compound  space group  system  functional  remark  result  measured
trigonal MoHgInF₆  P312  -  r²SCAN  doubtful: two programs disagree under PBEsol  largest on-site spin moment 0.642 μ_B  -
L12 PdCu3  Pm-3m  -  r²SCAN  -  density of states within about 0.2 eV of the Fermi energy 0.365 states/eV per atom; average band velocity magnitude at EF 7.305 10⁵ m/s  -
tetragonal ordered In₀.₄Al₀.₆N  I4̄m2  in the In₂Ga₃N₅ lattice  r²SCAN  without LO-TO splitting  highest optical phonon frequency at Γ 729 cm-1  -
rhombohedral Al₅B₂P₂N₅  R3m  -  HSE  -  calculated band gap Eg 0.00 eV  -
GaAuO3  Cmmm  -  r²SCAN  -  ρ_calc 9.089 g/cm3; avg. NN distance rNN 1.960 angstrom; a-axis length 7.789 angstrom; unit-cell parameter b 9.894 angstrom; lattice parameter c 2.984 angstrom; average distance from Ga to its 4 nearest neighbors 1.920 angstrom  -
PdNiCl6  R-3  -  PBE0  not the ground state  total magnetic moment per atom 0.25 μB/atom  -
orthorhombic Y₂PdSn  Amm2  -  r²SCAN  -  V/N 25.2 A^3/atom  -
tetragonal cesium lead bromide (CsPbBr₃)  I4/mcm  -  GGA-PBEsol  -  calculated band gap Eg 1.65 eV  -
monoclinic Pb₃S₂Se  C2/c  under biaxial strain of -2.4% in the (001) plane  r²SCAN  -  a-axis length 7.219 angstrom; unit-cell parameter b 12.53 angstrom; lattice parameter c 7.544 angstrom; ρ_calc 7.858 g/cm3; avg. NN distance rNN 2.966 angstrom; shortest S–neighbor distance in the first coordination shell 2.939 angstrom  -
hexagonal HfZrCGe  P6̄m2  -  r2SCAN+SOC  -  calculated band gap Eg 0.00 eV  -
tetragonal CuGa₃As₂Te₂  P4̄m2  -  HSE  -  V/N 25.2 A^3/atom  -
Bi2Te5  C2/m  -  r2SCAN+D3(BJ)  -  V/N 37.5 A^3/atom  -
monoclinic HfCl₂Br₂  P2/c  -  rVV10  -  heat of formation -1.86 eV atom⁻¹  -
tetragonal hafnium germanate (HfGeO₄)  I4₁/amd  -  mBEEF  -  heat of formation -2.85 eV atom⁻¹  -
monoclinic Na₂AcBiSe₄  P2/m  -  GGA-PBEsol  -  reciprocal of the direction-averaged inverse hole effective mass 0.479 m0; Voigt–Reuss–Hill shear modulus 19.94 GPa; VRH-averaged elastic modulus E 50.24 GPa; Poisson's ratio (Hill) 0.260; vL (polycrystal) 3.224 km/s  -
tetragonal MgPt₂Sn  I4/mmm  -  r²SCAN  -  V/N 16.8 A^3/atom  -
SnSi2  P3m1  -  N12  -  V/N 23.9 A^3/atom  -
trigonal Ti₅MoCN₅  P3m1  -  SevenNet-0 (machine-learned potential)  -  V/N 9.8 A^3/atom  -
tetragonal TiMo₃  P4/nmm  -  GGA-PBEsol  -  V/N 15.3 A^3/atom  -
tetragonal Pd₂AuAl  P4/mmm  -  DFT-LDA  without LO-TO splitting  highest optical phonon frequency at Γ 334 cm-1  -
trigonal HfZrSe₃Te  P3m1  -2.25% uniaxial deformation along [11̄00], cell otherwise fixed  r2SCAN+D3(BJ)  -  lowest Γ-point phonon frequency excluding acoustic modes (imaginary reported as negative) 22.48 cm-1  -
hexagonal ditungsten nitride (W₂N)  P6₃/mmc  -  GGA-PBEsol  -  calculated band gap Eg 0.00 eV  -
tetragonal MgTiCuIn  P4mm  -  GGA-PBEsol  -  calculated band gap Eg 0.00 eV  -
Ca4BiSeSI  I-4m2  -  r2SCAN+D4  -  electron effective mass 0.33 m0  -
trigonal Sc₂InAlN₄  P3m1  under 12 GPa  SCAN  -  calculated band gap Eg 1.51 eV  -
γ-tellurium dioxide  P2₁2₁2₁  +1.5% shear, axes [010] and [001]  N12  without LO-TO splitting  highest optical phonon frequency at Γ 804 cm-1  TeO2 (P41212): highest zone-centre phonon = 786 cm⁻¹ (at 85 K, by Raman scattering, on a single crystal)
orthorhombic SrZn₂O₃  Immm  -  DFT-LDA  -  calculated direct band gap 2.048 eV  -
ScInO3  Pmn21  -  r²SCAN  -  ρ_calc 6.219 g/cm3; avg. NN distance rNN 2.120 angstrom; a-axis length 3.099 angstrom; unit-cell parameter b 5.646 angstrom; lattice parameter c 12.68 angstrom; average distance from Sc to its 7 nearest neighbors 2.224 angstrom  -
tetragonal ScTiCu₄GeAl  P4/mmm  -  r²SCAN  -  density of states within about 0.2 eV of the Fermi energy 0.333 states/eV per atom  -
tetragonal Nb₂Mn  I4/mcm  -  HSE  -  heat of formation 0.36 eV atom⁻¹  -
tetragonal calcium ferrate(VI) (CaFeO₄)  I4̄  in the CaRuO₄ lattice  HSE  without LO-TO splitting  highest optical phonon frequency at Γ 866 cm-1  -
Ta3NbAs4  C2  -  B3LYP  -  V/N 17.9 A^3/atom  -